Simulation summary

Q: What does DFT-PBEsol give for cubic perovskite cesium cadmium fluoride (remark: without LO-TO splitting)?
A: The highest zone-center phonon frequency is 381 cm⁻¹.

Task: estimate the DFT (r2SCAN) result for tetragonal Hf₂Ge (I4/mcm, #140) ((001) in-plane biaxial strain of +1.5%) (remark: doubtful).
Answer: energy relative to the unstrained cell 7.914 meV/atom

Task: estimate the AM05 result for trigonal ordered Ge₀.₂₅Si₀.₇₅ (P3m1, #156) ((0001)-plane biaxial strain: +1.6%, cell clamped out of plane).
Answer: mean electron effective mass 0.28 electron masses

Q: What does DFT-PBE give for L10 PdZn (P4/mmm)?
A: The density of states within about 0.2 eV of the Fermi level is 0.213 states/eV per atom and the mean Fermi velocity is 10.90 10⁵ m/s.

Task: estimate the DFT-PBEsol result for gamma-MoC (P-6m2) (+0.75% uniaxial strain along [11-20]).
Answer: density of states within about 0.2 eV of the Fermi level 0.210 states/eV per atom, mean Fermi velocity 5.744 10⁵ m/s, Drude plasma energy (mean over directions) 4.267 eV, resistivity times mean free path, ρλ (mean over directions) 16.25 10⁻¹⁶ Ω m², energy relative to the unstrained cell 1.020 meV/atom and uniaxial stress, positive in tension 4.122 GPa

Task: estimate the r2SCAN+rVV10 result for CaC2-I (I4/mmm).
Answer: volume 15.8 Å³ per atom
As measured, CaC2 (P-1) has a volume of 16.32 Å³/atom (diffraction).

Q: What does DFT-PBEsol give for trigonal WZrN (P3m1, #156)?
A: The density is 11.67 g/cm³, the mean distance to the nearest neighbour is 2.153 Å, the lattice constant a is 3.131 Å, the lattice constant c is 4.843 Å and the mean distance from the N site to its 6 nearest neighbours is 2.171 Å.

Q: What does PET-OMat-S (machine-learned potential) give for cubic aluminum antimonide (AlSb) (F-43m, #216) ((001) in-plane biaxial strain of +0.5%)?
A: The energy relative to the unstrained cell is 0.298 meV/atom and the mean in-plane stress, positive in tension is 0.344 GPa.

Task: estimate the DFT-PBEsol result for InGaN2 (R3m) (remark: without LO-TO splitting).
Answer: highest zone-center phonon frequency 648 cm⁻¹

Q: What does DFT-PBEsol give for half-Heusler NiScSb (F-43m, #216) ((001) in-plane biaxial strain of +1.5%)?
A: The lowest optical phonon at the zone centre (negative if imaginary) is 194.3 cm⁻¹, the mean lattice thermal conductivity at 300 K is 12.53 W/(m K), the lattice thermal conductivity across the c axis at 300 K is 12.12 W/(m K), the lattice thermal conductivity along the c axis at 300 K is 13.35 W/(m K) and the mean lattice thermal conductivity at 300 K with a single isotope of each element is 12.92 W/(m K).
Experiment gives unstrained NiScSb (F-43m) a thermal conductivity of 8.1 W/(m K) (295 K, measured total).

Q: What does DFT (LDA) give for GaAl2As2Sb (I-4m2)?
A: The elastic constant C13 is 51.02 GPa, the elastic constant C33 is 103.0 GPa, the elastic constant C44 is 46.83 GPa, the Poisson's ratio (Hill average) is 0.269, the Vickers hardness (empirical estimate) is 5.629 GPa and the longitudinal speed of sound in a polycrystal is 5.114 km/s.

Q: What does DFT-PBE give for tetragonal Pd₂Ti (I4/mmm, #139)?
A: The formation energy is -0.62 eV per atom.

Task: estimate the DFT (r2SCAN) result for rutile-type ruthenium dioxide (-0.5% uniaxial strain parallel to [001]).
Answer: density of states within about 0.2 eV of the Fermi level 0.492 states/eV per atom, Drude plasma energy (mean over directions) 3.427 eV, Drude plasma energy (in the basal plane) 3.466 eV, Drude plasma energy (along c) 3.348 eV, resistivity times mean free path, ρλ (mean over directions) 13.97 10⁻¹⁶ Ω m² and resistivity times mean free path, ρλ (in the basal plane) 13.76 10⁻¹⁶ Ω m²
Experiment gives unstrained RuO2 (P42/mnm) a plasma energy of 5.22 eV (Drude term of Drude-Lorentz fit, bulk) and a plasma energy of 3.16 eV (in the basal plane, reflectivity).

Task: estimate the DFT-PBEsol result for trigonal Al₂CaSi₂ (P-3m1, #164).
Answer: resistivity from phonons at 300 K (in the basal plane) 31.88 μΩ cm, resistivity from phonons at 300 K (along c) 61.58 μΩ cm, electron-phonon coupling constant λ 0.199 and electrons' mean free path at 300 K 15.00 nm

Q: What does DFT-PBEsol give for tetragonal InSc₂N₃ (I4/mmm, #139) ((001) in-plane biaxial strain of -0.75%)?
A: The lowest optical phonon at the zone centre (negative if imaginary) is 134.7 cm⁻¹, the mean lattice thermal conductivity at 300 K is 17.38 W/(m K), the lattice thermal conductivity across the c axis at 300 K is 20.14 W/(m K) and the mean lattice thermal conductivity at 300 K with a single isotope of each element is 17.40 W/(m K).

Q: What does PW91 give for trigonal AlScYN₃ (P3m1, #156) ((0001) in-plane biaxial strain of -1%)?
A: The volume is 11.3 Å³ per atom.

Task: estimate the PET-OMat-S (machine-learned potential) result for cubic potassium fluoride (KF) (Fm-3m, #225) ((001) in-plane biaxial strain of +1%).
Answer: energy relative to the unstrained cell 0.812 meV/atom and mean in-plane stress, positive in tension 0.632 GPa

Q: What does PET-OMAD-S (machine-learned potential) give for rock-salt lanthanum antimonide?
A: The elastic constant C11 is 127.1 GPa, the elastic constant C12 is 24.66 GPa and the elastic constant C44 is -2.45 GPa.

Task: estimate the DFT-PBE result for tetragonal GaBP₂ (P-4m2, #115).
Answer: calculated band gap 0.34 eV

Task: estimate the GW (G0W0 from PBE) result for hexagonal NbNaS₂ (P6₃/mmc, #194).
Answer: calculated band gap 0.99 eV

Task: estimate the DFT (r2SCAN) result for LiAlTe2 (I-42d) (remark: doubtful: it includes the strain energy of another functional's geometry).
Answer: formation energy -0.85 eV per atom

Task: estimate the DFT (r2SCAN) result for B2 RhAl (Pm-3m) (at 6 GPa).
Answer: electron-phonon coupling constant λ 0.110 and electrons' mean free path at 300 K 65.02 nm

Q: What does DFT-PBEsol give for rock-salt zirconium nitride (Fm-3m, #225) ((001) in-plane biaxial strain of -2.25%)?
A: The density of states within about 0.2 eV of the Fermi level is 0.313 states/eV per atom, the mean Fermi velocity is 10.50 10⁵ m/s, the Drude plasma energy (mean over directions) is 9.196 eV, the Drude plasma energy (in the basal plane) is 9.308 eV, the Drude plasma energy (along c) is 8.967 eV and the resistivity times mean free path, ρλ (mean over directions) is 6.384 10⁻¹⁶ Ω m².
Experiment gives ZrN (Fm-3m) a plasma energy of 7.66 eV (film, 295 K, Drude-Lorentz fit to published optical spectra) and a plasma energy of 8.07 eV (film, 295 K, Drude-Lorentz fit to published optical spectra).

Task: estimate the DFT-PBEsol result for trigonal Al₂InN₃ (P3m1, #156) ((0001) in-plane biaxial strain of -3%).
Answer: lattice constant a 3.130 Å, lattice constant c 8.125 Å, density 5.076 g/cm³, mean distance to the nearest neighbour 1.907 Å, shortest distance from N to its first shell of neighbours 1.852 Å and longest distance from N to its first shell of neighbours 2.151 Å